Calculated properties

With r2SCAN+rVV10, we obtain for Pm-3m FeRh(110) on P-43m Cu3VS4(110) (remark: this method failed a lab check: work of separation) a work of separation of 1.85 J m⁻².
Calculations on a film of La2O2Te(101) (I4/mmm) on GdVO4(100) (I4_1/amd) with r2SCAN+rVV10 with HSE06 band edges (remark: 4f levels left out) yield a valence-band offset (La2O2Te minus GdVO4) of 3.75 eV and a conduction-band offset (La2O2Te minus GdVO4) of 1.91 eV.
With r2SCAN with hybrid band edges, we obtain for amorphous Si0.9B0.1O1.95 on GaN (remark: a learned potential made the glass) a hole barrier height of 2.81 eV.
With DFT (r2SCAN), we obtain for Ti5CN4 [R-3m] a modulus of rigidity of 205 GPa and an elastic modulus of 497 GPa. Experiment gives Ti5CN4 (alloy, Fm-3m) a Young's modulus of 451 GPa (298 K, sound velocity).
Calculations on Zr(10-11) (P6_3/mmc) deposited on Ga4GeO8(001) (C2/m) with r2SCAN+rVV10 with HSE06 band edges (remark: this method failed a lab check: a barrier's change between two metals on one substrate) yield a Schottky barrier Φ_n of 0.253 eV and a Schottky barrier Φ_p of 4.00 eV.
With r2SCAN+rVV10, we obtain for Pnma SrTa2O6(100) on Fd-3m Ge(110) a work of separation of 0.873 J m⁻², a shortest nearest-neighbour distance across the interface of 1.99 Å and an interfacial dipole shift of -1.52 eV.
Calculations on a film of SnF3(100) (Fm-3m) on Ge(100) (Fd-3m) with r2SCAN+rVV10 with HSE06 band edges yield a valence-band offset (SnF3 minus Ge) of -2.67 eV and a conduction-band offset (SnF3 minus Ge) of 0.633 eV.
Calculations on TiCoSb(110) (F-43m) with a RbLaS2(10-14) (R-3m) overlayer with r2SCAN+rVV10 yield a work of separation of 0.971 J m⁻², a shortest nearest-neighbour distance across the interface of 2.15 Å and an interfacial dipole shift of -1.96 eV.
Calculations on Fm-3m InTe(111) on P2/c GdTaO4(001) with r2SCAN+rVV10 (remark: this method failed a lab check: work of separation) yield a work of separation of 0.478 J m⁻².
Calculations on P63/mmc Mg(0001) on Pnma Sb2Se3(100) with r2SCAN+rVV10 with HSE06 band edges (remark: this method failed a lab check: a barrier's change between two metals on one substrate) yield a Schottky barrier Φ_n of 0.309 eV and a Schottky barrier Φ_p of 1.03 eV.
Calculations on BiVO4(010) (C2/c) with a HfZrO4(001) (P-1) [baddeleyite (001)] overlayer with r2SCAN+rVV10 yield a work of separation of 2.28 J m⁻², a shortest nearest-neighbour distance across the interface of 2.20 Å and an interfacial dipole shift of -0.0998 eV.
Calculations on CdZnTe2(112) (P-4m2) [zincblende (110)] with a W(110) (Pm-3n) overlayer with r2SCAN+rVV10 yield a shortest nearest-neighbour distance across the interface of 2.65 Å and an interfacial dipole shift of 0.256 eV.
With a dielectric-dependent hybrid with spin–orbit coupling, we obtain for β-Al0.25Ga1.75O3/β-Al1.25In0.5Ga0.25O3 on β-Al0.25Ga1.75O3(010) a conduction-band offset (β-Al1.25In0.5Ga0.25O3 minus β-Al0.25Ga1.75O3) of 0.150 eV, a computed band gap of β-Al0.25Ga1.75O3 of 5.31 eV and a computed band gap of β-Al1.25In0.5Ga0.25O3 of 5.61 eV.
With a dielectric-dependent hybrid with spin–orbit coupling, we obtain for SrZrO3/PbSnO3 on KNbO3(001) (remark: this method failed a lab check: barrier for electrons) a conduction-band offset (PbSnO3 minus SrZrO3) of -1.78 eV.
With r2SCAN+rVV10 with HSE06 band edges, we obtain for a film of YOF(0001) (R-3m) on GaSe(0001) (P-6m2) a valence-band offset (YOF minus GaSe) of -1.88 eV and a conduction-band offset (YOF minus GaSe) of 2.99 eV.
Calculations on F-43m AlAs(111)B on R-3c Al2O3(0001), fit 2 with r2SCAN+rVV10 with HSE06 band edges yield a valence-band offset (AlAs minus Al2O3) of 2.94 eV and a conduction-band offset (AlAs minus Al2O3) of -3.28 eV.